Calculated properties

1. orthorhombic LiRe2N4 in Pnnm: r²SCAN ΔH_f -0.23 eV/atom
2. CsGeF5 in R-3c: PBE ρ 3.43 g/cm^3, energy relative to competing phases -15 meV/atom, crystal binding energy relative to isolated atoms 4.10 eV/atom
3. Zn2BPN4 in I-4: r²SCAN+rVV10 ΔH_f -0.73 eV/atom
4. rhombohedral Sc2V3Ru in R-3m: PBEsol volume 15.9 Å³ per atom
5. tetragonal Ti4VW4 in I4/mmm: r²SCAN ρ 11.36 g/cm^3, energy relative to competing phases 83 meV/atom, crystal binding energy relative to isolated atoms 6.11 eV/atom, D(E_F) 1.28 per eV per atom
6. tetragonal SrCrO3 in P4/mmm: r²SCAN+U ρ 5.60 g/cm^3, energy relative to competing phases 44 meV/atom, D(E_F) 0.40 per eV per atom
7. monoclinic Li3GeBO5 in P2_1: PBE ρ 3.30 g/cm^3, energy relative to competing phases 49 meV/atom, crystal binding energy relative to isolated atoms 5.13 eV/atom
8. Na2BrCl3 in R-3m: HSE06 calculated energy gap 3.30 eV
9. orthorhombic BiIrS3 in Pnma: r²SCAN+rVV10 ρ 8.26 g/cm^3, energy relative to competing phases 12 meV/atom, crystal binding energy relative to isolated atoms 4.37 eV/atom
10. rhombohedral Zr3B4S in R-3m: PBE volume 12.1 Å³ per atom
11. tetragonal RbSn in P4_2/n: r²SCAN volume 44.3 Å³ per atom; vs measured: RbSn (I41/acd): volume = 41.50 Å³/atom (295 K, diffraction)
12. beta-CrO2H in Pnnm: r²SCAN total magnetic moment per atom 0.00 μ_B/atom